First-principles data

FePr2BaTe5 [I4/mcm]; PBE; volume: 32.5 Å^3/atom
Ag3MnNi4 [I4/mmm]; PBE; volume: 13.8 Å^3/atom
BiLa2MgO6 [R-3]; r2SCAN; volume: 14.1 Å^3/atom
ZrSi3C4 [P3m1]; SevenNet-0 (machine-learned potential); volume: 11.8 Å^3/atom
MnCoNi6 [C2/m], +0.5% biaxial strain in the (001) plane; MEAM (force field); volume: 11.2 Å^3/atom
RuCo3Si8 [C2/m], at 5 GPa; GFN1-xTB (tight binding); volume: 14.0 Å^3/atom
inverse perovskite PbBa3O [Pm-3m]; LDA; volume: 30.9 Å^3/atom [measured: volume 32.54 Å³/atom (diffraction)]
GaAlCs2S4 [C2], (001) plane strained biaxially by +1.2%; PBEsol; volume: 30.7 Å^3/atom